DFT results

hexagonal delafossite CuScO₂ was studied in r2SCAN meta-GGA, where its cell parameter a equals 3.225 Å, its c-axis lattice parameter equals 11.39 Å, its density ρ equals 4.547 g cm⁻³, its average distance from each atom to its closest neighbor equals 1.902 Å and its mean nearest-neighbour (NN) distance of scandium for a coordination number of 6 equals 2.123 Å. As measured, CuScO2 (P63/mmc) has a = 3.223, c = 11.413 Å.
BaIn2O4 in Fd-3m was studied in DFT (PBEsol) (remark: without LO-TO splitting), where its maximum zone-center phonon frequency (no LO-TO splitting) equals 579 cm-1.
B₂NP in P3m1 (+3% biaxial strain in the (10-10) plane) was studied in GFN1-xTB (tight binding) (remark: without LO-TO splitting), where its maximum zone-center phonon frequency (no LO-TO splitting) equals 887 cm-1.
Within DFT (PBEsol), Y2ScRh3Ni6 in C2/m is found to have a ΔE_f of -0.3 eV/atom.
Within DFT (PBEsol), ZnNi₃ in Pm3̄m is found to have a DOS within ~0.2 eV of E_F of 1.045 states/eV per atom, an average Fermi velocity of 2.453 10⁵ m/s, a spin polarization P close to the Fermi level of -40.17 % and a maximum local spin moment of 0.435 μB.
Within PET-MAD-S 1.6 (machine-learned potential), Ba₃NF₃ in Pm3̄m is found to have a lowest zone-center optical phonon frequency (negative if imaginary) of -51.04 cm-1.
Within HISS, In₂BNP₂ in Cm (-2.25% uniaxial strain along [001], other dimensions held) is found to have a calculated bandgap of 0.9 eV.
Within SG4, Al₂CdSeTe₃ in P1 (remark: without LO-TO splitting) is found to have a maximum zone-center phonon frequency (no LO-TO splitting) of 348 cm-1.
PtIrW₂ in Pmmm was studied in DFT (PBEsol), where its ν_VRH equals 0.263, its polycrystalline P-wave velocity equals 5.333 km s⁻¹, its polycrystalline transverse sound velocity equals 3.023 km s⁻¹ and its Θ_D (elastic) equals 406.8 K.
Ir₄P₄Te₃S in R3 was studied in HSE06 hybrid DFT, where its calculated bandgap equals 1.7 eV.
Within r2SCAN meta-GGA, AgLaSb₂ in P4/nmm (remark: without LO-TO splitting) is found to have a maximum zone-center phonon frequency (no LO-TO splitting) of 149 cm-1. In experiments on it, the highest zone-centre phonon is 151 cm⁻¹ (single crystal, 295 K, Raman).
Within r2SCAN meta-GGA, scheelite-type MoCaO₄ (-1% biaxial strain in the (001) plane) is found to have a cell parameter a of 5.174 Å, a c-axis lattice parameter of 11.47 Å, a density ρ of 4.326 g cm⁻³, an average distance from each atom to its closest neighbor of 1.885 Å, a shortest Ca nearest-neighbour distance of 2.434 Å and a maximum first-shell bond length around calcium of 2.447 Å. When unstrained MoCaO4 (powellite, tetragonal, I41/a) is measured, the density is 4.256 g/cm³ (X-ray). When unstrained MoCaO4 (scheelite, I41/a) is measured, a = 5.226, c = 11.43 Å (298 K, X-ray diffraction).
Zn₃Ir₆Mo₂Cr in Cmmm was studied in mBEEF, where its ΔE_f equals -0.2 eV/atom.
Within r2SCAN meta-GGA, Ag₅Sc in P4/mmm is found to have a lowest zone-center optical phonon frequency (negative if imaginary) of 77.04 cm-1.
Y₂MgF₈ in C2/m (+3% uniaxial strain along [010], other dimensions held) was studied in AM05, where its calculated direct gap E_g,dir equals 7.339 eV.
CuSnAs2 in I-42d was studied in DFT (PBEsol), where its DOS within ~0.4 eV of E_F equals 0.446 states/eV per atom, its arithmetic mean of the Voigt and Reuss shear moduli equals 13.25 GPa, its VRH-averaged elastic modulus E equals 37.37 GPa, its C11 equals 76.21 GPa, its C12 equals 67.75 GPa and its C13 equals 62.84 GPa.
BeMg₃Te₄ in P4̄3m was studied in HSE06 hybrid DFT, where its calculated direct gap E_g,dir equals 3.259 eV.
Within PET-OMat-S+D3(BJ) (machine-learned potential), Al₄InN₅ in R3̄m (-0.8% biaxial strain in the (0001) plane) is found to have an E(ε) − E(0) of 2.315 meV per atom and a mean in-plane stress (negative in compression) of -5.155 GPa.
Al₃AsSb₂ in Imm2 was studied in WC (remark: doubtful: it includes the strain energy of another functional's geometry), where its ΔE_f equals -0.2 eV/atom.
Within DFT (PBEsol), Au₅Ti in Cmmm (at 20 GPa) is found to have a lowest zone-center optical phonon frequency (negative if imaginary) of 79.61 cm-1.
BiCaAsO₆ in P312 was studied in r2SCAN meta-GGA, where its atomic volume equals 13 A^3/atom.
Zn₃Pd₂Nb in P4mm was studied in MACE-MPA-0 (machine-learned potential), where its ΔE_f equals -0.3 eV/atom.
CuLaMg₂P₃ in P6₃/mmc was studied in DFT (PBEsol), where its ΔE_f equals -0.7 eV/atom.
Within MACE-MPA-0 (machine-learned potential), Al₂Cu₄HfCa in P6̄m2 is found to have an atomic volume of 17 A^3/atom.
VNbF₆ in I4/mmm was studied in r2SCAN meta-GGA, where its arithmetic mean of the Voigt and Reuss shear moduli equals 28.93 GPa, its VRH-averaged elastic modulus E equals 78.28 GPa, its maximum local spin moment equals 2.251 μB and its ν_VRH equals 0.353.
Zn₂Cd₃Se₂Te₃ in Imm2 (-1% biaxial strain in the (010) plane) was studied in HSE12+SOC, where its calculated direct gap E_g,dir equals 1.514 eV, its E(ε) − E(0) equals 1.529 meV per atom and its mean in-plane stress (negative in compression) equals -0.820 GPa.
Co₆NbTa in Fm3̄m was studied in r2SCAN meta-GGA, where its atomic volume equals 12 A^3/atom.
Within DFT (PBEsol), Al₂TlMn in I4/mmm (remark: not the ground state; without LO-TO splitting) is found to have a maximum zone-center phonon frequency (no LO-TO splitting) of 288 cm-1.
Within DFT (PBEsol), AlRh₃ in Pm3̄m (on the lattice of Rh3Ga) is found to have a calculated bandgap of 0.0 eV.
InAl2As2Bi in Pm was studied in DFT-LDA (remark: without LO-TO splitting), where its maximum zone-center phonon frequency (no LO-TO splitting) equals 351 cm-1.
Within PET-OMat-S (machine-learned potential), OsV₂ in P3̄m1 is found to have an arithmetic mean of the Voigt and Reuss shear moduli of 118.7 GPa, a VRH-averaged elastic modulus E of 308.2 GPa, a C11 of 403.1 GPa, a C12 of 175.5 GPa, a C13 of 183.2 GPa and a C33 of 404.8 GPa.
Within r2SCAN+SOC, Ta₂W₃C₅ in P6̄m2 is found to have a calculated bandgap of 0.0 eV.